DFT results

Hf2ZrSe6 (C2/m) was studied in MACE-MPA-0+D3(BJ) (machine-learned potential), where its cell volume per atom equals 24.1 Å³/atom.
orthorhombic PtIrGeSi (Pmn2$_1$) was studied in PBEsol, where its cell volume per atom equals 15.1 Å³/atom.
In experiments on SnSe2 (P-3m1), the volume is 25.74 Å³/atom (diffraction). Within r2SCAN+rVV10, CdI2-type SnSe$_2$ is found to have a cell volume per atom of 26.3 Å³/atom.
Experiment gives IrSi (Pnma) a volume of 13.99 Å³/atom (diffraction). orthorhombic IrSi was studied in PET-MAD-S 1.6 (machine-learned potential), where its cell volume per atom equals 14.4 Å³/atom.